Simulation summary

BaZnPb (P6₃/mmc); r²SCAN; bulk modulus K: 34 GPa
Ba4CdZnP4 (I222); r²SCAN; ε_elec from r2SCAN: 8.39
SBr2 (Aea2); r2SCAN+rVV10; mean atomic volume: 31.6 Å³ per atom
Ag2CaSiSe4 (I-42m); HSE; magnetic moment: 0.00 Bohr magnetons per atom
Eu₂IBrF₂ (P4mm); r2SCAN+rVV10; shear modulus G: 22 GPa; tensile modulus: 54 GPa
CdZnBe₂Te₄ (I4̄2m); r2SCAN with spin-orbit coupling; VBM spin splitting (r2SCAN): 0.000 meV; valence-band-edge Rashba constant calculated with r²SCAN: 0.04 eV Å; r²SCAN spin-splitting energy ΔE at the CBM: 3 meV; Rashba parameter at the conduction band minimum (r2SCAN): 0.18 eV Å; fraction of the CBM spin texture along a single axis (r2SCAN): 50 %
chalcostibite copper antimony disulfide; r²SCAN; bulk modulus K: 48 GPa; vs measured: bulk modulus 49 GPa (single crystal, synchrotron single-crystal XRD in neon)
Ag₂TeO₆ (C2/m); r²SCAN; mean atomic volume: 12.1 Å³ per atom
thulium(III) oxide (Tm₂O₃) (Pmn2₁); r²SCAN (remark: 4f moments left out); magnetic moment: 0.00 Bohr magnetons per atom
CaHfF₆ (Fm3̄m); HSE; calculated minimum direct band gap: 9.50 eV; mass density: 3.55 g/cm^3; energy relative to competing phases: -43 meV/atom
K₂AgSbI₆ (P3̄); r2SCAN+rVV10; mass density: 4.35 g/cm^3; energy relative to competing phases: 37 meV/atom; energy of cohesion: 2.50 eV per atom
CrAs2O7 (P1), element: Na; r2SCAN+U; average binding energy of interstitial Na: 4.62 eV per atom; average Na insertion potential vs. Na metal: 4.62 V; volumetric swelling on sodium uptake: 10.8 %